Calculated properties

## InTaO4 (indium orthotantalate) [Pnc2], point defect Ta(In)^0, 24-atom supercell
PBEsol results
remark: doubtful: the moment doesn't fit the electron count, so bands are partly filled on this k-mesh
net spin magnetic moment per cell: 0.707 Bohr magnetons
largest single-site spin moment (m_max): 0.158 Bohr magnetons

## Sr6Mg2N [Fm-3m], neutral Sr vacancy, 36-atom cell, from the pure elements
PBEsol results
defect formation energy: 1.03 eV

## ZrSe3 [P21/m]
HSE06+D3 results
theoretical band-gap energy: 1.18 eV
experimental value: optical gap = 1.1 eV (for indirect transitions, at room temperature, from a Tauc plot of absorption, on a single crystal)

## IrPt2Sn4 [R-3m], (11-20) surface, 10.6 Å film
PET-OMat-S (machine-learned potential) results
specific surface energy: 0.88 J/m^2

## Sr2PbSnO [P4/mmm]
LDA results
bulk modulus: 58 GPa

## Sm2Ru2O7 [Fd-3m]
PBEsol results
density of states N(E) averaged over approximately EF ± 0.4 eV: 1.544 states/eV per atom
spin polarisation near the Fermi level: 67.56 %
largest single-site spin moment (m_max): 4.984 Bohr magnetons

## HfGe2 (hafnium digermanide) [P6_222], (0001) slab, 16.3 Å slab
HSE06 results
theoretical band-gap energy: 0.00 eV
experimental value: bulk HfGe2 (Cmcm): band gap = 0 eV (a metal, no gap)

## BeO [P63/m]
PET-OMAD-S (machine-learned potential) results
mean atomic volume: 8.1 Å³/atom
experimental value: BeO (P63mc): volume = 6.90 Å³/atom (diffraction)

## SnGe2SSe5 [Cm]
HSE06+D3(BJ) results
theoretical band-gap energy: 0.85 eV

## Y3RhNi [P2_1/m], (110) slab, 13.7 Å slab
PBEsol results
density of states N(E) averaged over approximately EF ± 0.2 eV: 0.862 states/eV per atom

## Cs2MoOCl5 [I4mm], (100) slab, 7.2 Å slab
r2SCAN+D3(BJ) results
VBM depth below vacuum: 5.92 eV

## TaWCr2 [P4/mmm], point defect Hf(Ta), doped with 25% hafnium
r2SCAN+rVV10 results
density of states N(E) averaged over approximately EF ± 0.4 eV: 0.710 states/eV per atom